Simulation summary

[GGA-PBEsol] CuPS3 (P4_2/mnm), +3.6% uniaxial strain along [001]: calculated band gap = 1.05 eV; vs expt.: unstrained CuPS3 (P42/mnm): band gap = 2.2 eV (298 K, UV-vis diffuse reflectance)
[DD-r2SCANH] Cs2BaCaZnSe4 (Cm), +2% biaxial strain in the (010) plane: calculated Eg^dir = 3.437 eV
[PBEsol+DMFT] wolframite-type nickel tungstate, +1.5% biaxial strain in the (010) plane (remark: not the ground state): largest persistent d-electron local moment in the paramagnet = 1.859 μ_B, largest instantaneous d-shell moment m_inst = 1.901 μ_B
[optPBE-vdW] CsBaBr3 (Pnma): volume = 41.9 Å^3/atom
[GGA-PBEsol] HfPtSi (F-43m): electron band mass = 1.05 m_e
[r²SCAN] Mg2Cu2AsP (Imma): volume = 15.7 Å^3/atom
[HSE12+SOC] Al2SeSCl2 (P-1): calculated Eg^dir = 5.132 eV
[r2SCAN-L] YSc4AlN6 (P-3m1) (remark: doubtful: the gap is so narrow that the bands may be inverted): reciprocal of the direction-averaged inverse hole effective mass = 0.424 m_e
[HSE12s] In3BP4 (Pmm2), on the lattice of Ga3BP4: calculated band gap = 0.61 eV
[r2SCAN-L] CuPt3Cd8 (Pm-3m): volume = 21.9 Å^3/atom
[r²SCAN] GaAl3Sb3As (Pmm2), +1.5% biaxial strain in the (100) plane, other dimensions held: frequency of the lowest Γ-point optical mode (negative values denote imaginary frequencies) = 66.42 cm⁻¹
[DFT-LDA] Sn2CSi5 (P-42m): volume = 19.8 Å^3/atom
[r²SCAN] antifluorite magnesium silicide, +3% biaxial strain in the (110) plane: ρ = 1.916 g cm⁻³, mean nearest-neighbor separation = 2.752 Å, shortest Mg–neighbor distance in the first coordination shell = 2.752 Å, longest Mg bond length in the first coordination shell = 2.818 Å, out-of-plane strain normal to (110) = -1.103 %; vs expt.: unstrained Mg2Si (fluorite, Fm-3m): density = 1.95 g/cm³ (calculated from lattice constant)
[GGA-PBEsol] Ca2CoPtN (P4/mmm): DOS within ~0.2 eV of EF = 0.481 states/eV per atom, VRH shear modulus G = 45.83 GPa, E_Hill = 119.0 GPa, elastic stiffness coefficient c11 = 153.8 GPa, elastic stiffness coefficient c12 = 32.51 GPa, elastic stiffness coefficient c13 = 57.66 GPa
[EAM (force field)] MoSi2-type Au2Al, +1% biaxial strain in the (110) plane: frequency of the lowest Γ-point optical mode (negative values denote imaginary frequencies) = 89.34 cm⁻¹
[HSE] LaRu2GeP (I4mm) (remark: without LO-TO splitting): top zone-centre optical mode = 364 cm⁻¹
[HSE] YCrSi (P4/nmm) (remark: not the ground state; doubtful): calculated band gap = 0.00 eV
[LDA (VWN)] NbIrCo4 (F-43m): calculated band gap = 0.00 eV
[GGA-PBEsol] wurtzite CdS (P63mc) (remark: without LO-TO splitting): top zone-centre optical mode = 295 cm⁻¹; vs expt.: CdS (F-43m): highest zone-centre phonon = 246 cm⁻¹ (film, 4.1 nm, 100 K, in situ resonant Raman)
[GGA-PBEsol] wurtzite indium phosphide, +1% uniaxial strain along [1-100]: volume = 25.4 Å^3/atom; vs expt.: unstrained InP (F-43m): volume = 25.27 Å³/atom (diffraction)
[HSE03] ZnPd2Cu (Fm-3m), +1.6% biaxial strain in the (110) plane, other dimensions held: calculated band gap = 0.00 eV
[SevenNet-l3i5 (machine-learned potential)] Zr2CSb (P6_3/mmc) (remark: without LO-TO splitting): top zone-centre optical mode = 508 cm⁻¹
[HSE06+D3(BJ)] AuAsS2 (Cm): calculated Eg^dir = 0.722 eV
[r2SCAN+D3(BJ)] As2SSe2 (R-3m) (remark: without LO-TO splitting): top zone-centre optical mode = 270 cm⁻¹
[TPSSh] LaAuO2 (P63/mmc): calculated Eg^dir = 3.459 eV
[RPA@r2SCAN] CaMgSe2 (R3m): heat of formation = -1.80 eV/atom
[HISS+SOC] LaNiBi (F-43m), +3.6% shear strain between [001] and [110]: calculated band gap = 0.31 eV
[HSE] AgBi2PO6 (P2/m): average distance from Bi to its 6 nearest neighbors = 2.346 Å, average distance from P to its 6 nearest neighbors = 2.266 Å
[vdW-DF-cx] Hf3Zr3Rh4Cu2 (I4/mmm) (remark: doubtful: it includes the strain energy of another functional's geometry): ΔH_mix relative to Hf3Rh2Cu (P4/mmm) and Zr3Rh2Cu (P4/mmm) = 1.515 meV/atom
[GGA-PBEsol] ordered Zr0.75Hf0.25Si (Pm): electron-phonon resistivity at 300 K = 19.2 μΩ cm
[rev-vdW-DF2] Li2Ga2Se3S (C2): reciprocal of the direction-averaged inverse hole effective mass = 0.464 m_e, ΔH_mix relative to LiGaS2 (I-42d) and LiGaSe2 (I-42d) = 2.630 meV/atom
[SevenNet-l3i5 (machine-learned potential)] K2TeCl4 (I4/mmm): frequency of the lowest Γ-point optical mode (negative values denote imaginary frequencies) = 49.69 cm⁻¹